B1 strontium monoxide by HSE -> calculated minimum direct band gap 4.89 eV, calculated electronic band gap Eg with SOC included 4.77 eV; vs experiment: smallest direct gap 5.79 eV (NaCl type, single crystal, 2 K, direct gap at X point), band gap 5.8 eV
orthorhombic YAsTe (space group Pnma, no. 62) by HSE -> calculated minimum direct band gap 0.60 eV
monoclinic Au2Tl2P2Se6 (space group C2/m, no. 12) by HSE -> calculated minimum direct band gap 1.75 eV, calculated electronic band gap Eg with SOC included 1.69 eV
rhombohedral SnRb4Cl6 (space group R-3c, no. 167) by HSE -> calculated minimum direct band gap 4.63 eV
monoclinic Mn2As2O7 (manganese(II) diarsenate) (space group C2/m, no. 12) by r²SCAN+U -> calculated minimum direct band gap 2.41 eV
monoclinic HfAg3F7 (space group Cm, no. 8) by r²SCAN+rVV10 -> calculated minimum direct band gap 1.96 eV
In4Sn3O12 (space group P-1) by HSE -> calculated minimum direct band gap 2.87 eV; vs experiment: In4Sn3O12 (alloy, R-3): optical gap 3.8 eV (film, UV absorption edge)
Sr2MgP2 (space group Cmc21) by HSE -> calculated minimum direct band gap 2.21 eV, calculated electronic band gap Eg with SOC included 1.97 eV, theoretical density 3.24 g/cm³, decomposition energy ΔEd (compound minus competing phases) -29 meV atom⁻¹
rhombohedral NiZnF6 (space group R-3, no. 148) by HSE -> calculated minimum direct band gap 3.68 eV
orthorhombic Cs2O2 (caesium peroxide) (space group Immm, no. 71) by HSE -> calculated minimum direct band gap 3.28 eV, calculated electronic band gap Eg with SOC included 3.22 eV
tetragonal Zn2SiSe4 (space group I-42m, no. 121) by HSE -> calculated minimum direct band gap 3.21 eV, calculated electronic band gap Eg with SOC included 3.03 eV, theoretical density 4.63 g/cm³, decomposition energy ΔEd (compound minus competing phases) 22 meV atom⁻¹
orthorhombic CrUO4 (chromium monouranate) (space group Pbcn, no. 60) by HSE -> calculated minimum direct band gap 3.45 eV, theoretical density 8.10 g/cm³, decomposition energy ΔEd (compound minus competing phases) -6 meV atom⁻¹
trigonal ThAlSbO6 (space group P-31c, no. 163) by HSE -> calculated minimum direct band gap 6.20 eV, theoretical density 7.05 g/cm³, decomposition energy ΔEd (compound minus competing phases) 11 meV atom⁻¹
orthorhombic BeZn2O3 (space group Imm2, no. 44) by r²SCAN -> calculated minimum direct band gap 2.31 eV
tetragonal GaCs2F5 (space group P4/mmm, no. 123) by HSE -> calculated minimum direct band gap 7.97 eV
tetragonal Sn2CuCoHf2 (space group I-42d, no. 122) by r²SCAN -> calculated minimum direct band gap 0.68 eV
tetragonal SnMgTl2S4 (space group I-42m, no. 121) by HSE -> calculated minimum direct band gap 1.45 eV, calculated electronic band gap Eg with SOC included 1.24 eV
Y3CoO6 (space group Cmc21) by HSE -> calculated minimum direct band gap 3.33 eV
hexagonal Tl3CO3F (space group P6_3/m, no. 176) by HSE -> calculated minimum direct band gap 3.90 eV, calculated electronic band gap Eg with SOC included 3.32 eV
SrNdAlO4 (space group I4mm) by HSE (remark: 4f levels left out) -> calculated minimum direct band gap 5.05 eV
tetragonal AlIn3As4 (space group I-42m, no. 121) by HSE -> calculated minimum direct band gap 1.02 eV
stannite Cu2ZnGeS4 (space group I-42m) by HSE -> calculated minimum direct band gap 1.63 eV, calculated electronic band gap Eg with SOC included 1.62 eV; vs experiment: band gap 2.25 eV (stannite, 300 K, direct)
trigonal Ge3Te2Se (space group P-3m1, no. 164) by HSE -> calculated minimum direct band gap 0.50 eV, calculated electronic band gap Eg with SOC included 0.35 eV
orthorhombic TlKS3 (space group Cmc2_1, no. 36) by HSE -> calculated minimum direct band gap 1.72 eV, calculated electronic band gap Eg with SOC included 1.44 eV